crystal; space group; system; method; remark; result; observed
SrGa₂As₂; No. 14; -; r2SCAN+rVV10; -; "mass per unit volume 5.24 g/cm³; E_hull (compound itself excluded from the hull) 33 meV atom⁻¹; E_coh 3.58 eV atom⁻¹"; SrGa2As2 (monoclinic, P2/m): density = 5.175 g/cm³ (200 K, X-ray density)
Y₃As₂Te; No. 139; -; r²SCAN; -; calculated bandgap 0.00 eV; -
ScInTe₃; No. 160; -; r²SCAN; -; ΔEf -0.94 eV atom⁻¹; -
Fe₈Al₂Si; No. 166; -; r²SCAN; -; mean atomic volume 11.8 Å^3/atom; -
Ca₄ZrN₄; No. 2; -; r2SCAN+rVV10; -; ΔEf -1.37 eV atom⁻¹; -
Zn₃BeTe₄; No. 215; -; DD-RSH-CAM with spin-orbit coupling; -; calculated energy by which the lowest direct gap exceeds the band gap with the DD-RSH-CAM functional 0.00 eV; -
Ca₂Tl₂N; No. 164; -; r²SCAN; -; resistivity ρ at 300 K 77.3 μΩ·cm; -
CdTe; No. 216; temperature: 300; Boltzmann equation in PET-MAD, on a structure that the potential relaxed and DFT didn't; -; "four-phonon scattering fraction for heat-carrying phonons at 300 K (BTE, MLIP) 34.4 %; phonon mean free path at 50% cumulative lattice thermal conductivity at 300 K (BTE, machine-learning potential) 184.7 nm; κ_lat (a axis, 300 K, MLIP-BTE) 5.91 W/mK; κ_lat along the b axis at 300 K from the phonon Boltzmann equation with a machine-learned potential 5.91 W/mK; phonon thermal conductivity along the c axis at 300 K from the BTE with an ML potential 5.91 W/mK"; thermal conductivity = 0.06 W/(cm K) (298 K, approximate value), thermal conductivity = 6.3 W/(m K)
Sr₂IrO₄; No. 139; -; r²SCAN; -; calculated bandgap 0.00 eV; Sr2IrO4 (K2NiF4-type layered perovskite, I41/acd): band gap = 0.41 eV (single crystal, 10 K, reflectance spectroscopy with Kramers-Kronig analysis)
DyMoB4; Pbam; -; HSE; 4f levels left out; calculated minimum direct band gap 0.60 eV; -
Na₂Zr(OH)₆; No. 146; -; r2SCAN+rVV10; -; ΔEf -1.78 eV atom⁻¹; -
Ge₂MoO₅; No. 14; -; r²SCAN; -; bulk modulus B 15 GPa; -
Pr2BiO2; I4/mmm; -; r²SCAN; -; "shear modulus of elasticity 32 GPa; Young modulus 84 GPa"; -
GaCrSbO₆; No. 102; -; r2SCAN+U; -; ΔEf -1.93 eV atom⁻¹; -
CuBe₂GaTe₄; No. 82; temperature: 300; Boltzmann equation in r2SCAN+rVV10; -; "average κL at 300 K (BTE, r2SCAN) 18.83 W/mK; lowest directional κL at 300 K (r2SCAN, phonon BTE) 17.61 W/mK; ratio of κL in the most conductive direction to that in the least conductive at 300 K (Boltzmann transport, r²SCAN) 1.10; average phonon broadening relative to mode frequency at 300 K from the BTE with the r2SCAN functional 0.68 %; off-diagonal share of the lattice thermal conductivity at 300 K from r2SCAN Boltzmann transport 0.28 %"; -
Rb3Ag3P2; R-3m; -; r2SCAN+rVV10; -; calculated minimum direct band gap 1.59 eV; -
LaPt₅; No. 191; -; r²SCAN; -; mean atomic volume 18.8 Å^3/atom; volume = 18.42 Å³/atom (diffraction)
Cu₂ZnSiSeS₃; No. 8; -; DD-RSH-CAM with spin-orbit coupling; -; calculated bandgap 2.81 eV; -
BaMg5Sb4; P-3m1; (0001) surface; r2SCAN+rVV10; -; surface energy γ 0.46 J/m^2; -
Ag₂CdGeTe₄; No. 82; temperature: 300; Boltzmann equation in PET-OMAD, on a structure that the potential relaxed and DFT didn't; -; "direction-averaged lattice thermal conductivity at 300 K from the phonon BTE with a machine-learning interatomic potential 1.21 W/mK; lattice thermal conductivity along the most conductive direction at 300 K from the Boltzmann transport equation with a machine-learned potential 1.22 W/mK; κL along the lowest-κ direction at 300 K (MLIP, BTE) 1.18 W/mK; max-to-min anisotropy ratio of the phonon thermal conductivity at 300 K from BTE calculations with a machine-learned force field 1.03; average lattice thermal conductivity without isotope scattering at 300 K from the Boltzmann transport equation with a machine-learned interatomic potential 1.22 W/mK; mean ratio of phonon linewidth to phonon frequency at 300 K from the Boltzmann equation with MLIP force constants 4.12 %"; -
La₂Ce₂O₇; No. 227; -; HSE06, with a core hole and no reference; -; mean EB(O 1s) from core-hole HSE06 525.81 eV; -
Bi₂Sc₄O₉; No. 1; -; r2SCANh; -; net magnetization 0.00 μ_B/atom; -
CuGa₂AsS₂; No. 119; -; AMSET without the carriers' screening of phonons (r2SCAN's bands fitted to HSE06's, with spin-orbit coupling); -; "Fröhlich scattering fraction for electrons in the impurity-free crystal at 600 K 95 %; ratio of the maximum n-type power factor along the best axis to the worst-axis power factor at the same carrier concentration (AMSET, 600 K) 1.2; (S²σ)_max along the best-performing axis (n-type, T = 600 K, AMSET) 8.6 μW/(cm K²); n-type electrical conductivity from AMSET at a carrier density of 10¹⁹ cm⁻³ and T = 600 K 261 S/cm; AMSET-calculated mobility at 600 K for an electron concentration of 10¹⁹ cm⁻³ 163 cm²/Vs"; -
CaSc₂O₄; No. 62; -; HSE; -; calculated bandgap 5.22 eV; -
Sc₉Mg₃O₂; No. 164; -; r2SCAN+rVV10; -; "shear modulus of elasticity 51 GPa; Young modulus 124 GPa"; -
Rh₃Te₈; No. 148; -; r²SCAN; -; calculated bandgap 0.00 eV; -
LaInO; No. 129; (1 0 2) face; r²SCAN; -; surface energy γ 0.64 J/m^2; -
KCuO₂; No. 63; -; r2SCAN+U; -; ΔEf -1.14 eV atom⁻¹; -
monoclinic VO₂; No. 14; -; r2SCAN+U; -; "mass per unit volume 4.64 g/cm³; E_hull (compound itself excluded from the hull) 9 meV atom⁻¹"; density = 4.65 g/cm³ (specific gravity)
Sr₉Sn₃N₂; No. 164; (0001) face; r²SCAN; -; E_vac − EF 3.30 eV; -
Hg₂GeSiAs₄; No. 82; -; r²SCAN; -; "shear modulus of elasticity 33 GPa; Young modulus 84 GPa"; -
Zn₂PbSiAs₄; No. 82; -; perturbation theory (r2SCAN); -; clamped-ion permittivity ε∞ used for AMSET transport calculations 16.1; -